Calculated properties

r²SCAN run on LaPt3(221) slab in Pm-3m, #221 finished: surface energy = 0.99 J/m2
r²SCAN run on Hf6MnOs5(121) slab in Immm, #71, spin-paired calculation finished: surface energy = 3.11 J/m2
r²SCAN+rVV10 run on rock-salt CrN in Fm-3m finished: largest atomic moment = 2.31 μB, magnetisation = 0.00 T, lead of parallel spins over the best other order = -258 meV per magnetic atom [experiment: ordered moment = 2.4 μB (for Cr, in the orthorhombic phase below the Néel point, by neutron diffraction)]
r²SCAN run on Ag3F2 in P63/mmc, #194 finished: magnetic moment = 0.00 μB/atom
r²SCAN run on Ti2NbTc3 in Cmmm, #65 finished: theoretical band gap = 0.00 eV
r²SCAN run on TaIrAs in Pnma, #62 finished: shear modulus = 63 GPa, Young's modulus = 174 GPa
r²SCAN+D4 run on Ho2YbN2 in P-3m1, #164 finished: density = 9.90 g/cm³, energy above competing phases = 139 meV/atom
r²SCAN run on Ag2VO4(11-23) slab in R-3m, #166 finished: surface energy = 0.59 J/m2
r²SCAN run on Ir2GeSi(10-1) slab in P21/c, #14 finished: surface energy = 1.62 J/m2
r²SCAN run on cadmium niobate(110) slab in Ima2, #46 (remark: may be polar) finished: surface energy = 1.79 J/m2
derived from HSE06, and from the study of self-trapping (r²SCAN+rVV10, with the carrier's self-interaction removed), with any spin-orbit correction run on Rb31Ga(BF4)2Br24Cl6 in Cmm2, #35 finished: theoretical band gap, with any spin-orbit shift, less the depth of the self-trapped hole's level = 1.72 eV
r²SCAN run on PdAl2O4H in P63/mmc, #194 finished: density = 5.20 g/cm³, energy above competing phases = 20 meV/atom, cohesive energy = 5.46 eV/atom, states at Fermi level = 0.06 per eV per atom
r²SCAN run on LiPt5Cu3 in P-31m, #162 finished: shear modulus = 79 GPa, Young's modulus = 210 GPa
r²SCAN run on Re23OsAl24Si24 in Amm2 finished: bulk modulus = 223 GPa
r²SCAN+rVV10 run on CaMgSnS4(112) slab in P4122, #91 finished: surface energy = 0.67 J/m2
r²SCAN+rVV10 run on NaTaB3 in R-3m, #166 finished: bulk modulus = 107 GPa
HSE06 run on Cu2ScInO4 in P2/m, #10 finished: volume = 13.3 Å³/atom
PBEsol run on Ni2In2Ga in P-3m1, (11-20) surface, no spin finished: surface energy = 1.24 J/m2
the study of a defect (r²SCAN, against HSE06's band edges, with one trapped carrier's self-interaction removed) run on 4H-zinc monosulfide, lithium-on-zinc substitution finished: dopant's formation energy in mid-gap = -0.17 eV
r²SCAN+U run on Li3Fe5O8 in P21/m, #11 (remark: the magnetic order is undecided) finished: magnetic moment = 0.94 μB/atom
r²SCAN run on PtAl3(130) slab in Cmcm, #63 finished: work function = 4.37 eV
r²SCAN run on Hf2Ta6B6C5 in P-6m2, #187 finished: volume = 10.5 Å³/atom
r²SCAN run on ZrSi2N4 in P-3m1, (0001) surface finished: surface energy = 0.07 J/m2
HSE06 run on Bi12Ga11BO48 in Cmm2, #35, spin-paired calculation finished: density = 8.13 g/cm³
r²SCAN run on YIrZn in Pnma, #62, neutral zinc vacancy finished: change of the net moment by a vacancy = 0.00 μB
r²SCAN+U run on monoclinic divanadium trioxide (remark: the magnetic order is undecided) finished: magnetic moment = 0.00 μB/atom
r²SCAN+rVV10 run on Ta32GaSe7(001) slab in P4mm, #99 finished: surface energy = 0.33 J/m2
HSE06 run on Mg4Zn3O7 in P63, #173 finished: theoretical least direct gap = 4.00 eV
r²SCAN run on digallium trisulfide(103) slab in I-42d, #122 finished: surface energy = 0.51 J/m2
a learned potential, on a structure that the potential relaxed and DFT didn't run on SrScSbS4 in Pnma, #62 finished: volume by a learned potential, on a structure that it relaxed and DFT didn't = 22.58 Å³ per atom, formation energy by a learned potential, on a structure that it relaxed and DFT didn't = -1.598 eV per atom, energy above rivals by a learned potential, on a structure that it relaxed and DFT didn't = 47 meV per atom
r²SCAN run on BeCoAlO4 in P4122, #91 finished: shear modulus = 158 GPa, Young's modulus = 387 GPa
r²SCAN run on Li7CuCo8C32O32 in R3m, #160 finished: formation energy = -0.81 eV/atom